Calculated properties

Calculations on Cd3 Hg1 Te4 [P-43m, cubic] with r²SCAN+rVV10 yield a shear modulus of 13 GPa and a Young's modulus of 37 GPa.
With G₀W₀@r²SCAN, before the exciton, we obtain for Al1 Se6 Y3 [Cmc21, orthorhombic] a calculated band gap by G0W0, before the exciton of 3.19 eV.
With r2SCAN meta-GGA, we obtain for ThCr2Si2-type LaCo2P2 (remark: the magnetic order is undecided) a largest atomic moment of 0.70 μB, a magnetisation of 0.00 T, a size of the spin polarisation at Fermi level of 0.00 % and a lead of parallel spins over the best other order of -1 meV per magnetic atom. As measured, it has an ordered moment of 0.44 μB (tetragonal ThCr2Si2-type, for Co, neutron powder diffraction) and a net moment of 0.184 μB/atom (at 2 K, from Arrott plots of the magnetisation, on a single crystal).
With r²SCAN+rVV10, we obtain for AgCuHgSnSe4 [I-4] a formation energy of -0.28 eV/atom.
With r2SCAN meta-GGA, we obtain for monoclinic SrIrO3 a density of 8.57 g/cm³, an energy above competing phases of 37 meV/atom, a cohesive energy of 5.30 eV/atom and a states at Fermi level of 0.40 per eV per atom.
With HSE06 hybrid DFT, we obtain for Cu2 Ge1 S1 Se2 [Cc, monoclinic] a formation energy of -0.39 eV/atom.
Calculations on Hg2Mo2O7 [P2/c] with G₀W₀@r²SCAN, before the exciton yield a calculated band gap by G0W0, before the exciton of 3.77 eV.
Calculations on Bi15 O40 Sc1 Zr8 [P1, triclinic] with r²SCAN, without spin-orbit coupling, at 300 K yield a density-of-states mass of the electrons of 0.87 mₑ and a density-of-states mass of the holes of 1.43 mₑ.
With r²SCAN+rVV10, we obtain for aluminum sulfide (Al2S3) [R-3m, rhombohedral] an exfoliation energy of 16.8 meV/Å².
Calculations on Fe1 Hf3 Si3 [C2/m, monoclinic] with r2SCAN meta-GGA yield a formation energy of -0.78 eV/atom.
With r2SCAN meta-GGA, we obtain for Fe31 Pd32 Sb1 [I4/mmm, tetragonal] a volume of 13.8 Å³/atom.
Calculations on O1 Sc3 Zn1 [Pm-3m, cubic] with r²SCAN+rVV10 yield a shear modulus of 85 GPa and a Young's modulus of 204 GPa.